At the r2SCAN meta-GGA level, the calcium platinum arsenide Ca2Pt3As (R-3m, rhombohedral) shows a Pt 5d PDOS per atom integrated over occupied states of 9.1, a centroid of the occupied Pt 5d PDOS (EF = 0) of -3.47 eV, an As 4s PDOS per atom integrated over occupied states of 1.7, a centroid of the occupied As 4s PDOS (EF = 0) of -11.83 eV, an As 4p PDOS per atom integrated over occupied states of 3.8 and a centroid of the occupied As 4p PDOS (EF = 0) of -4.66 eV.
At the r2SCAN+rVV10 level, zinc-blende mercuric selenide shows a Hg 5d PDOS per atom integrated over occupied states of 10, a centroid of the occupied Hg 5d PDOS (EF = 0) of -6.68 eV, a Se 4p PDOS per atom integrated over occupied states of 4.9 and a centroid of the occupied Se 4p PDOS (EF = 0) of -2.62 eV.
According to HSE06 hybrid DFT, PMN (Pb3MgNb2O9) (Cm, monoclinic) has a calculated smallest valence-to-conduction band separation at the same k-point of 3.76 eV, a calculated electronic band gap Eg with SOC included of 3.35 eV and a calculated direct band gap with SOC of 3.64 eV. Experiment gives Pb3MgNb2O9 (alloy, Pm-3m) a band gap of 3.41 eV (spectroscopic ellipsometry).
At the r2SCAN meta-GGA level, the lithium gadolinium technetium oxide Li4GdTcO6 (C2, monoclinic) shows an energy above hull (E_hull) of 71 meV/atom, a cohesion energy of 5.10 eV atom⁻¹ and a mass density of 4.94 g/cm³.
At the r2SCAN meta-GGA level, the barium mercury oxide Ba2HgO3 (R-3m, rhombohedral) shows a mean Bader atomic volume of barium of 25.4 Å3, a mean Bader atomic volume of mercury of 31.7 Å3 and a mean Bader atomic volume of oxygen of 17.9 Å3.
At the r2SCAN+rVV10 shifted to the HSE06 gap level, K2PbNpS4 (P2/m) shows an index of refraction at 589 nm for light polarized perpendicular to the ab-plane of 2.34, a RI at 589 nm (along a) of 2.71 and an index of refraction along b at a wavelength of 589 nm of 2.78.
At the r2SCAN+rVV10 level, C10H6CdN10O6 (C2/c, monoclinic) shows a hydrostatic pressure coefficient of the energy gap of -30.5 meV/GPa, a calculated derivative of the band gap with respect to ln V of 0.57 eV, a calculated dE_g^dir/d ln V of 0.57 eV and a bulk modulus of 18.7 GPa.
According to r2SCAN+U shifted to the HSE06 gap, CaCoTeO5 (C2/c, monoclinic) has a long-wavelength index of refraction of 1.90, a high-frequency relative permittivity of 3.60, a n at 589 nm of 1.94, a zero-frequency electronic birefringence Δn(0) of 0.055, a birefringence (λ = 589 nm) of 0.061 and an Abbe number Vd of 25.
At the r2SCAN+rVV10 level, the titanium tantalum sulfide Ti2TaS6 (P-31m, trigonal) shows an electric field gradient Vzz at Ti of -2.68 ×10²¹ V/m², a ηQ(Ti) of 0.00, an absolute value of the nuclear quadrupole coupling constant of titanium of 16.0 MHz, a highest Ti NQR frequency of 3.42 MHz, an electric field gradient Vzz at Ta of -11.7 ×10²¹ V/m² and a ηQ(Ta) of 0.00.
According to r2SCAN shifted to the HSE06 gap, KAsTeO6 (P312, trigonal) has a lowest photon energy with direct absorption coefficient α_dir ≥ 1 μm⁻¹ of 5.38 eV, a calculated offset of the absorption onset above the band gap of 0.46 eV, a lowest photon energy with direct absorption coefficient α_dir ≥ 10 μm⁻¹ of 5.69 eV, a direct absorption coefficient at 589 nm of 0.00 per μm and an ideal solar cell efficiency for a 0.5 μm thick absorber with direct absorption only of 0.0 %.
According to r2SCAN meta-GGA, the Th-Os-Ag compound Th2OsAg (P2_1/m, monoclinic) has a ΔHf of -0.29 eV atom⁻¹.
According to r2SCAN meta-GGA, TlAl3(BO3)4 (R32) has a B 2p PDOS per atom integrated over occupied states of 1.0, a VBM-referenced center of mass of the occupied B 2p partial DOS of -4.76 eV, an O 2p PDOS per atom integrated over occupied states of 5.0 and a VBM-referenced center of mass of the occupied O 2p partial DOS of -3.00 eV.
At the r2SCAN meta-GGA level, the hafnium platinum antimonide HfPt5Sb (P4/mmm, tetragonal) shows an absolute value of the nuclear quadrupole coupling constant of antimony of 16.0 MHz and a highest Sb NQR frequency of 4.81 MHz.
According to r2SCAN+U+rVV10, the rubidium lead vanadium chloride RbPb2VCl8 (P2/m, monoclinic) has a magnetic moment of 0.00 μB/atom.
According to r2SCAN + spin-orbit coupling, the rubidium lutetium chloride Rb3LuCl6 (R-3, rhombohedral) has a valence-band spin-splitting energy of 0.00 meV, a linear spin-splitting coefficient for holes of 0.00 eV Å, a spin splitting of the conduction band of 0.00 meV and a conduction-band spin-splitting constant α of 0.00 eV Å.
At the r2SCAN+U+rVV10 level, Cs2WBr4F2 (C2/m) shows an electron effective mass m* of 25.00 mₑ.